Simulation summary

Compound  Space group  System  Method  Remark  Result  observed
C8H4Cl2N2  C2/c  -  r2SCAN+D3(BJ)-ATM  -  volume 12 Å³ per atom  volume = 12.25 Å³/atom (120 K, diffraction)
tetragonal Zn4Ag4Bi3Sb  I4mm, tetragonal  -  DFT-LDA  -  volume 20 Å³ per atom  -
CaTiAs2O8  P-3  -  DD-RSH-CAM  -  theoretical band gap 5.4 eV  -
monoclinic C4H7BrINTe2  Cc, monoclinic  -  r2SCAN-L  -  theoretical smallest direct gap 2.021 eV  -
rhombohedral CoPd5  R32, rhombohedral  -  PBEsol+DMFT  -  largest lasting moment of a d shell in the paramagnet 1.925 μB; largest instantaneous moment of a d shell 2.047 μB  -
tetragonal AgGaS2  P-4m2, tetragonal  in the AgGaSe2 lattice  DFT (r2SCAN)  -  mean distance to the nearest neighbour 2.466 Å; mean distance from the S site to its 4 nearest neighbours 2.542 Å  -
monoclinic CsRbCu4Cl4I2  Pm, monoclinic  -  SCAN  -  theoretical smallest direct gap 2.282 eV  -
ZrTaSiGe  Pmmm  -  MACE-MPA-0 (machine-learned potential)  -  volume 18 Å³ per atom  -
triclinic AgCd2AlSe4  P1, triclinic  -  AM05  -  theoretical band gap 0.3 eV  -
monoclinic SbAs5S3Se6  Cm, monoclinic  +3% [100] uniaxial strain  vdW-DF-cx  -  mean electron mass 0.17 electron masses  -
V2ZnO  Cmcm  on the lattice of Ti2ZnO  DFT (PBEsol)  -  density of states within about 0.2 eV of the Fermi level 0.693 states/eV per atom  -
Sn7Si2C3  Cm  -  DFT (r2SCAN)  -  density of states within about 0.4 eV of the Fermi level 0.135 states/eV per atom  -
tetragonal SeO3  P-421c, tetragonal  -  LAK  -  theoretical smallest direct gap 3.192 eV  -
rock-salt InP  Fm-3m  -  GAM  -  volume 22 Å³ per atom  InP (F-43m): volume = 25.03 Å³/atom (diffraction)
rhombohedral Ge8Si7C  R3m, rhombohedral  -  PET-OMat-S (machine-learned potential)  -  bulk modulus 75 GPa  -
orthorhombic TiHf2VO8  C222, orthorhombic  (100) biaxial strain, ε = +2%  DFT (PBEsol)  -  density of states within about 0.4 eV of the Fermi level 0.285 states/eV per atom; spin polarisation near the Fermi level 90.97 %; largest spin moment on one atom 0.816 μB; energy relative to the unstrained cell 5.966 meV/atom; mean in-plane stress, positive in tension 3.886 GPa  -
HfWSe4  P2/m  -  r2SCAN+rVV10  -  density 8.353 g/cm³; mean distance to the nearest neighbour 2.580 Å; lattice constant a 6.128 Å; lattice constant b 3.529 Å; lattice constant c 6.234 Å; β of the conventional cell 90.22 °  -
triclinic C4H8N3O4P  P1, triclinic  -  HSE06+D3  -  lattice constant a 4.535 Å; lattice constant b 6.426 Å; lattice constant c 6.576 Å; density 1.696 g/cm³; mean distance to the nearest neighbour 1.156 Å; shortest distance from P to its first shell of neighbours 1.394 Å  a = 4.562, b = 6.474, c = 6.593 Å (single crystal, 293 K, single-crystal X-ray diffraction, on the paper's own axes)
monoclinic HfO2  P21/c  +1.5% shear strain between [010] and [001]  HSE06+BSE  -  refractive index at 589 nm with excitons 2.221  HfO2 (monoclinic, P21/c): refractive index = 1.88 (film, at 630 nm, sputtered 120 min, 410 nm thick, spectrophotometry)
orthorhombic MgAgHg2Te4  Ama2, orthorhombic  -  r2SCAN+SOC  doubtful: it includes the strain energy of another functional's geometry  energy of formation -0.3 eV per atom  -
trigonal Sc2GeTe  P3m1, trigonal  P3m1 configuration, 25% heteroatomic pairs  hybrid DFT (HSE06)  -  density of states within about 0.4 eV of the Fermi level 0.317 states/eV per atom  -
orthorhombic Ti3Co2Si3  Cmcm, orthorhombic  -2.4% [010] uniaxial strain  PET-OMat-S (machine-learned potential)  -  energy relative to the unstrained cell 4.569 meV/atom; uniaxial stress, positive in tension -4.508 GPa  -
tetragonal MnIr2Al3  P4/mmm, tetragonal  (110) biaxial strain, ε = -3.6%  rMS-RPBEl  -  density of states within about 0.2 eV of the Fermi level 0.299 states/eV per atom; spin polarisation near the Fermi level -65.47 %; largest spin moment on one atom 1.563 μB  -
trigonal ZrSe2O6  P-3m1, trigonal  (0001) in-plane biaxial strain of +3%, no out-of-plane cell relaxation  r2SCAN+D3(BJ)  -  hole mass (harmonic mean over directions) 1.779 m_e; mean in-plane stress, positive in tension 5.861 GPa  -
trigonal CaMgCo2Si2  P-3m1, trigonal  -  PBEsol+SOC  -  density of states within about 0.2 eV of the Fermi level 0.622 states/eV per atom; largest spin moment on one atom 0.282 μB; largest orbital moment on one atom, in size 0.007 μB  -
triclinic CsRb3Cd4O2S4  P1, triclinic  -  DFT (PBEsol)  -  energy of formation -1.0 eV per atom  -
tetragonal Nb2Co2SiGe  P-4m2, tetragonal  +2.4% [001] uniaxial strain  MS-PBEl  -  theoretical smallest direct gap 1.338 eV  -
trigonal Mo4W5  P-3m1, trigonal  -  DFT (r2SCAN)  -  bulk modulus 299 GPa  -
rhombohedral Pb2CdSnTe4  R3m, rhombohedral  -  DFT (PBEsol)  -  volume 31 Å³ per atom  -
tetragonal La2Ir4GeSi3  P-4m2, tetragonal  (001) in-plane biaxial strain of -3.6%, no out-of-plane cell relaxation  N12  doubtful  density of states within about 0.2 eV of the Fermi level 0.587 states/eV per atom  -
monoclinic RbLi3S2  C2/m, monoclinic  (100) biaxial strain, ε = +1.5%  hybrid DFT (HSE06)  -  volume 21 Å³ per atom  -
orthorhombic Zr4In2AlGa  Cmmm, orthorhombic  (001) biaxial strain, ε = -2%  hybrid DFT (HSE06)  doubtful: the average over energy may be far from the value at the Fermi level itself, and can even change the other way  density of states within about 0.4 eV of the Fermi level 0.514 states/eV per atom  -